{"formula": "spinel CdCr2Se4", "sg": "Fd-3m", "xc": "PBE0", "elastic constant C33 [GPa]": 100, "elastic constant C44 [GPa]": 39.1, "elastic constant C66 [GPa]": 39.1}
{"formula": "α-NiS", "sg": "P63/mmc", "xc": "HSEsol", "volume [Å³/atom]": 13.9, "experiment": "volume 13.60 Å³/atom (diffraction)"}
{"formula": "monoclinic ICl", "sg": "P21/c", "xc": "r2SCAN, corrected for spin-orbit coupling", "formation energy [eV/atom]": -0.21, "experiment": "formation enthalpy -8.4 kcal/mol (298 K)"}
{"formula": "monoclinic Ga2S3", "sg": "Cc", "xc": "HSEsol", "formation energy [eV/atom]": -0.80, "experiment": "formation enthalpy -516.3 kJ/mol, or -1.07 eV/atom (298 K)"}
{"formula": "monoclinic CoP2", "sg": "P21/c", "xc": "LAK", "lattice constant a [Å]": 5.583, "lattice constant b [Å]": 5.598, "lattice constant c [Å]": 5.645, "cell angle β [degrees]": 114.59, "experiment": "a = 5.55, b = 5.54, c = 5.61 Å (powder, on the paper's own axes)"}
{"formula": "spinel ZnGa2O4", "sg": "Fd-3m", "xc": "LDA", "calculated least direct gap [eV]": 2.97}
{"formula": "triclinic Ag6Mo10O33", "sg": "P-1", "xc": "HSE06+D3", "calculated band gap [eV]": 3.29}
{"formula": "K3SmAs2S8", "sg": "C2/c", "xc": "revPBE", "volume [Å³/atom]": 32.0, "experiment": "volume 27.49 Å³/atom (220 K, diffraction)"}
{"formula": "α-Na2B4O7", "xc": "HSE06", "calculated band gap [eV]": 6.34}
{"formula": "rock-salt LaS", "sg": "Fm-3m", "xc": "rVV10", "formation energy [eV/atom]": -2.23, "experiment": "formation enthalpy -456 kJ/mol (298 K)"}
{"formula": "monoclinic SbTeI", "sg": "C2/m", "xc": "rev-vdW-DF2", "lattice constant a [Å]": 13.794, "lattice constant b [Å]": 4.253, "lattice constant c [Å]": 9.267, "cell angle β [degrees]": 128.48, "experiment": "a = 13.698, b = 4.229, c = 9.191 Å (monoclinic, single crystal, single-crystal XRD, on the paper's own axes)"}
{"formula": "rock-salt UO", "xc": "r2SCANh", "calculated band gap [eV]": 0.00}